Simulation summary

orthorhombic GeSnSbCl (Amm2, orthorhombic) by AM05 → formation energy -0.16 eV per atom
GeSiO4 (P21), -1.5% biaxial strain in the (001) plane by DFT (r2SCAN) → lowest optical phonon at the zone centre (negative if imaginary) 75.38 cm⁻¹
rhombohedral AsBiSe2Te (R3m, rhombohedral) by r²SCAN+D3(BJ) → mean electron effective mass 0.38 electron masses
hexagonal Co3Rh (P-6m2, hexagonal) by DFT-PBEsol → resistivity times mean free path, ρλ (in the basal plane) 6.356 10⁻¹⁶ Ω m², resistivity times mean free path, ρλ (along c) 7.311 10⁻¹⁶ Ω m²
rhombohedral InGaAl2O6 (R3, rhombohedral) by DFT-PBE → bulk modulus 191 GPa
orthorhombic silicon(IV) oxide (SiO2) (Ima2, orthorhombic), -2% strain applied along the [100] axis by PET-OMAD-S (machine-learned potential) → volume 18.2 Å³ per atom [experiment: unstrained SiO2 (P3221): volume 12.56 Å³/atom (298 K, diffraction)]
monoclinic Pt2Pd2GeSi3 (Pm, monoclinic) by DFT-PBEsol → mean distance from the Pd site to its 10 nearest neighbours 2.682 Å
orthorhombic Pb2SbVO6 (Amm2, orthorhombic) by DFT (LDA) → net magnetic moment 0.14 μB per atom
LiNbO3-type zinc metatitanate (R3c, rhombohedral), +1.5% strain applied along the [1-100] axis by DFT-PBE → mean transverse strain -0.495 %
trigonal In2GaAlN4 (P3m1, trigonal), ordered, space group P3m1, 10% unlike pairs by GFN1-xTB (tight binding) → volume 15.0 Å³ per atom
cubic Sn4SeS3 (Pm-3m, cubic) by DFT-PBEsol → formation energy -0.45 eV per atom
tetragonal LiAuSb (P4/nmm, tetragonal), -3% biaxial (100) strain at constant perpendicular cell length by SCAN → theoretical band gap 0.00 eV
Li2TeO4 (Cmcm) by MACE-MPA-0 (machine-learned potential) (remark: without LO-TO splitting) → highest zone-center phonon frequency 748 cm⁻¹
tetragonal ruthenium oxide (RuO2) (P42/mnm, tetragonal), (001) plane strained biaxially by +1.2% by DFT (r2SCAN) → density of states within about 0.2 eV of the Fermi level 0.515 states/eV per atom, energy relative to the unstrained cell 3.794 meV/atom, mean in-plane stress, positive in tension 4.934 GPa
tetragonal barium calcium tungsten oxide (Ba2CaWO6) (I4/m, tetragonal), (110) plane strained biaxially by +2.4% by GLLB-SC → theoretical smallest direct gap 5.246 eV [experiment: unstrained Ba2CaWO6 (I4/m): optical gap 3.6 eV (at room temperature, from the onset of optical absorption)]
hexagonal TiHfSi (P63/mmc, hexagonal) by PET-MAD-S 1.6 (machine-learned potential) (remark: without LO-TO splitting) → highest zone-center phonon frequency 323 cm⁻¹
hexagonal SiSn (P63/mmc, hexagonal) by SevenNet-l3i5 (machine-learned potential) → shear modulus (Hill average) 12.42 GPa, Young's modulus (Hill average) 34.42 GPa, energy relative to the Pmma structure 296.6 meV/atom, Poisson's ratio (Hill average) 0.386, longitudinal speed of sound in a polycrystal 3.555 km/s, transverse speed of sound in a polycrystal 1.534 km/s
HgV2P4O14 (P-1) by DFT (r2SCAN) → net magnetic moment 0.19 μB per atom
orthorhombic SnGeSi2O8 (Cmm2, orthorhombic) by SevenNet-0+D3(BJ) (machine-learned potential) → lowest optical phonon at the zone centre (negative if imaginary) 156.7 cm⁻¹
trigonal SiGe (P3m1, trigonal), +1% strain applied along the [1-100] axis by PET-OMat-S+D3(BJ) (machine-learned potential) → volume 21.4 Å³ per atom
tetragonal vanadium(V) sulfide (V2S5) (I4/mmm, tetragonal) by DFT (LDA) → density of states within about 0.2 eV of the Fermi level 0.633 states/eV per atom, energy relative to the Cmmm structure 140.6 meV/atom
rhombohedral Al4AsSb3 (R3m, rhombohedral), (0001) plane strained biaxially by +2% by DFT-PBE → energy relative to the unstrained cell 7.923 meV/atom, mean in-plane stress, positive in tension 2.148 GPa
cubic Li2PdCd (Fm-3m, cubic), constrained to the Li2PdAg lattice by PBEsol+SOC (remark: doubtful) → mean Fermi velocity 9.241 10⁵ m/s
EuMo2Fe10 (Immm) by PBE+U → lattice constant a 4.715 Å, lattice constant b 8.599 Å, lattice constant c 8.661 Å
trigonal HfMo2N3 (P-3m1, trigonal) by DFT-PBEsol (remark: doubtful) → lattice constant c 17.16 Å, mean distance from the Hf site to its 6 nearest neighbours 2.242 Å
trigonal LiHgB2C2 (P-3m1, trigonal), at a pressure of 8 GPa by PBE+D3(BJ) → lattice constant a 2.729 Å, lattice constant c 8.796 Å, density 7.411 g/cm³, mean distance to the nearest neighbour 1.883 Å, shortest distance from Hg to its first shell of neighbours 2.729 Å, longest distance from Hg to its first shell of neighbours 2.729 Å
orthorhombic tin dibromide (SnBr2) (Pnma, orthorhombic), constrained to the SnCl2 lattice by rev-vdW-DF2 (remark: doubtful) → mean electron effective mass 0.47 electron masses
rhombohedral graphite (carbon) (R-3m, rhombohedral), (0001) plane strained biaxially by -1% by r²SCAN+rVV10 (remark: without LO-TO splitting) → highest zone-center phonon frequency 1650 cm⁻¹ [experiment: unstrained C (diamond, Fd-3m): highest zone-centre phonon 1332 cm⁻¹ (single crystal, Raman)]
stannous sulfide (SnS), two-dimensional crystal, in-plane strain: +0.75%, biaxial by DFT (r2SCAN) (remark: doubtful: it relaxed to a cell whose proportions differ from the given one's by over 8%) → electron affinity 3.09 eV
orthorhombic yttrium orthochromite, +2% biaxial (100) strain at constant perpendicular cell length by DFT (r2SCAN) (remark: not the ground state) → mean distance to the nearest neighbour 2.065 Å, shortest distance from Y to its first shell of neighbours 2.262 Å, longest distance from Y to its first shell of neighbours 2.733 Å
trigonal Li13Sn5 (P-3m1, trigonal), -1.6% strain applied along the [1-100] axis by DFT-PBEsol → density of states within about 0.4 eV of the Fermi level 0.185 states/eV per atom, energy relative to the unstrained cell 0.990 meV/atom, uniaxial stress, positive in tension -1.080 GPa
TiCSi2O8 (P3) by MACE-MPA-0+D3(BJ) (machine-learned potential) (remark: without LO-TO splitting) → highest zone-center phonon frequency 1167 cm⁻¹